First-principles data

| Formula | Space group | experiment | Method | Result |
|---|---|---|---|---|
| hexagonal WC | - | a = 2.906, c = 2.837 Å (X-ray diffraction) | PBE0 | a-axis lattice constant 2.899 angstrom; unit-cell edge length c 2.828 angstrom |
| rutile MgF2 | P42/mnm | a = 4.621, c = 3.05 Å (sellaite, rutile type, 291 K, X-ray diffraction) | optB86b-vdW | a-axis lattice constant 4.657 angstrom; unit-cell edge length c 3.074 angstrom |
| orthorhombic KGaSnSe4 | I222 | - | optB88-vdW | a-axis lattice constant 6.520 angstrom; lattice parameter b 8.161 angstrom; unit-cell edge length c 8.173 angstrom |
| PdIn | Pm-3m | a = 3.25 Å (B2) | r2SCAN+rVV10 | a-axis lattice constant 3.252 angstrom |
| wulfenite (PbMoO4) | - | a = 5.435, c = 12.11 Å (wulfenite) | PBE+U | a-axis lattice constant 5.514 angstrom; unit-cell edge length c 12.299 angstrom |
| Ta2NiS5 | Cmcm | a = 3.415, b = 12.146, c = 15.097 Å (orthorhombic, earlier experimental structure determination, on the paper's own axes) | optB86b-vdW | a-axis lattice constant 3.387 angstrom; lattice parameter b 12.200 angstrom; unit-cell edge length c 15.070 angstrom |
| orthorhombic HoAu3 | Pmmn | a = 4.966, b = 6.06, c = 5.086 Å (diffraction, on the paper's own axes) | revPBE+D3 | a-axis lattice constant 4.940 angstrom; lattice parameter b 5.997 angstrom; unit-cell edge length c 5.088 angstrom |
| orthorhombic CsCdAuS2 | Cmme | a = 6.583, b = 14.055, c = 6.037 Å (diffraction, on the paper's own axes) | vdW-DF2 | a-axis lattice constant 6.978 angstrom; lattice parameter b 14.168 angstrom; unit-cell edge length c 6.432 angstrom |
| 1:2 ordered perovskite Ba3MgNb2O9 | - | a = 5.776, c = 7.089 Å (hexagonal perovskite, ceramic, 298 K) | RPBE | a-axis lattice constant 5.883 angstrom; unit-cell edge length c 7.218 angstrom |
| orthorhombic Tb4GaSbS9 | Aea2 | a = 13.53, b = 13.85, c = 14.05 Å (293 K, diffraction, on the paper's own axes) | LAK | a-axis lattice constant 13.681 angstrom; lattice parameter b 14.107 angstrom; unit-cell edge length c 14.341 angstrom |
| rock-salt MgS | Fm-3m | a = 5.19 Å (NaCl, 298 K) | revPBE | a-axis lattice constant 5.270 angstrom |
| vacancy-ordered double perovskite Rb2TeBr6 | Fm-3m | a = 10.713 Å (X-ray diffraction) | r2SCANh | a-axis lattice constant 10.858 angstrom |